First-principles data

According to r²SCAN+rVV10, Bi2Mn(TeO6)(SeO4)2(0001) surface (P-31c) has a semilocal ionisation energy of 9.55 eV and a semilocal electron affinity of 7.41 eV. At the DFT (PBEsol) level, Zr5CTe3 (Pnma) shows an energy of formation of -0.75 eV/atom. According to r2SCAN meta-GGA, Ti2FeCo(111) surface (Fm-3m) has a surface energy of 2.65 J/m2. At the the study of adsorption in HSE06+D4 (starting from r²SCAN's structures) level, Ni2Sn5(0001) surface (P-3m1) shows an adsorption energy of H by HSE06+D4 of -0.02 eV. According to r²SCAN+D4, AlMo3Si2ON8H3 (P3m1) has a bulk modulus of 114 GPa. At the r²SCAN+rVV10, against HSE06's band edges level, a Mg-on-Sc substitution (MgSc) in BiSc4IrSb4I30 (P1) shows a defect's deepest level, from the nearer band edge of 0.48 eV, a defect's acceptor level, above the valence-band top of 0.48 eV, a defect's classical barrier to capture of 3.66 eV and a peak energy of the acceptor's emission of 1.84 eV. At the r2SCAN meta-GGA level, Sr3PbGa8S16(211) surface (Fddd) shows an ionization energy of 5.61 eV. According to r²SCAN+rVV10, Mn3Sc2Te3O18 (R32) has a volume of 11.3 Å³/atom. According to r2SCAN meta-GGA, NiRh2Zn (Fm-3m) has an energy of formation of -0.19 eV/atom. At the r2SCAN meta-GGA level, NiAu7 (Fm-3m) shows a shear modulus of 24 GPa and a Young's modulus of 70 GPa. At the r2SCAN meta-GGA level, Zn3Al6SiP4Se8(105) surface (I-4) (remark: may be polar) shows a surface energy of 0.72 J/m2. At the HSE06 hybrid DFT level, Mn6Sc2O9 (P-31m) shows a net moment of 0.00 μB/atom. At the r2SCAN meta-GGA level, Mn8Co13Sb8 (F-43m) shows a bulk modulus of 149 GPa. At the r2SCAN meta-GGA level, ZnV2O6 (Pbcn) shows a volume of 10.0 Å³/atom. Measurements on ZnV2O6 (C2) find a volume of 11.07 Å³/atom (diffraction). At the r2SCAN meta-GGA level, Ni2B (Fddd) shows an energy of formation of -0.26 eV/atom. Experimentally, Ni2B (tetragonal, I4/mcm) has a formation enthalpy of -63.8 kJ/mol (298 K). At the r²SCAN+U ΔSCF, scaled to measurement level, Sr2BN2F (Pnma) shows an estimated energy of Ce³⁺'s lowest 4f-5d absorption of 2.69 eV.